With r²SCAN+U, we obtain for CaMn₂P₂O₈ (C2/c) a volume of 12.8 Å³ per atom.
Calculations on In₄Mg₃Sr₂ (Cmce) with r²SCAN yield a volume of 27.8 Å³ per atom.
Calculations on Co₂HfY₂ (Immm) with r²SCAN yield a volume of 20.4 Å³ per atom.
Calculations on Sc2AuGa (P4/mmm) with r²SCAN yield a volume of 19.2 Å³ per atom.
With r²SCAN, we obtain for PuTl₃Na₂O₆ (C2/m) a volume of 16.5 Å³ per atom.
With r²SCAN, we obtain for Ag₄SbS₅ (I4/m) a volume of 19.3 Å³ per atom.
Calculations on TaBiBa₂S₆ (C2/m) with r²SCAN+rVV10 yield a volume of 25.9 Å³ per atom.
With r²SCAN, we obtain for Al₁₂Zn₄Ca₁₄O₃₅ (F23) a volume of 12.6 Å³ per atom.
With r²SCAN+rVV10, we obtain for YSe₃ (C2) a volume of 27.3 Å³ per atom.
With r²SCAN+rVV10, we obtain for NpTlS₂F (P2₁/m) a volume of 25.8 Å³ per atom.
Calculations on Sn₂In₂Y (Cmcm) with r²SCAN yield a volume of 26.0 Å³ per atom.
Calculations on Y4SnC2Bi (P-6m2) with r²SCAN yield a volume of 22.6 Å³ per atom.
With r²SCAN, we obtain for Zn₃Cu₃Rh₂ (Pmmm) a volume of 12.7 Å³ per atom.
With r²SCAN, we obtain for In₃MoZr₄ (P4/mmm) a volume of 21.4 Å³ per atom.
With r²SCAN, we obtain for AlPtSc₂S (P4/nmm) a volume of 17.9 Å³ per atom.
Calculations on CeCs₂Br₄Cl₂ (C2/m) with r²SCAN+rVV10 yield a volume of 35.0 Å³ per atom.
With r²SCAN, we obtain for Ce₂NHCl₂ (Ibam) a volume of 19.3 Å³ per atom.
Experiment gives MnLaSi2 (Cmcm) a volume of 18.86 Å³/atom (293 K, diffraction). With r²SCAN, we obtain for MnLaSi₂ (Cmcm) a volume of 19.6 Å³ per atom.
Calculations on Rh₂Cs₃Br₉ (P6₃/mmc) with r²SCAN+rVV10 yield a volume of 31.8 Å³ per atom.
With r²SCAN, we obtain for RbFr₃F₄ (Cmmm) a volume of 27.6 Å³ per atom.
Calculations on Mg3Pd2Ga (P4/mmm) with r²SCAN yield a volume of 16.5 Å³ per atom.
Calculations on CuIr₉Fe₂ (P4/mmm) with r²SCAN yield a volume of 13.8 Å³ per atom.
Experimentally, SnCu3 (Cmcm) has a volume of 14.29 Å³/atom (293 K, diffraction). With r²SCAN, we obtain for SnCu₃ (R3̄m) a volume of 14.5 Å³ per atom.
Calculations on CaCeFeN3 (P21/m) with r²SCAN yield a volume of 15.5 Å³ per atom.